Simulation summary

antifluorite Na2S in Fm-3m by PBE0@PBE => theoretical E_g 4.20 eV
T2-MgAl2C2 in P-3m1 by PBEsol+D3(BJ) => theoretical E_g 1.63 eV
trigonal CaMg2As2 in P-3m1, at p = 1 GPa by LAK => theoretical E_g 1.89 eV
trigonal ZnSiN2 in P3m1 by GW (G0W0@PBE) => theoretical E_g 2.03 eV
rhombohedral NaYS2 in R-3m, at p = 2 GPa by GW (G0W0@PBE) => theoretical E_g 3.54 eV; vs experiment: NaYS2 (R-3m): band gap = 4.01 eV (doped, band edge in photoluminescence excitation)
zinc-blende AlAs in F-43m, +0.8% biaxial strain in the (111) plane by GW (G0W0@PBE) => theoretical E_g 1.96 eV; vs experiment: unstrained AlAs (F-43m): band gap = 2.16 eV (approximate)
Ba4TeS3 in Pm-3m by revPBE => theoretical E_g 2.40 eV
rhombohedral Ca2NCl in R-3m by hybrid DFT (HSE06) => theoretical E_g 3.50 eV
trigonal SrMg2As2 in P-3m1 by HSE06@PBE => theoretical E_g 1.97 eV
Si by GFN1-xTB (tight binding) => theoretical E_g 0.58 eV; vs experiment: band gap = 1.12 eV (cubic, 298 K)
trigonal CaZn2Sb2 in P-3m1, at p = 6 GPa by TPSS => theoretical E_g 0.00 eV; vs experiment: CaZn2Sb2 (P-3m1) at ambient pressure: band gap = 0.26 eV (polycrystal, thermal gap from the Seebeck maximum)
α-Sn in Fd-3m, -2.4% [110] uniaxial strain, lateral dimensions fixed by AM05 => theoretical E_g 0.00 eV; vs experiment: unstrained Sn (α, Fd-3m): band gap = 0.0 eV (0 K)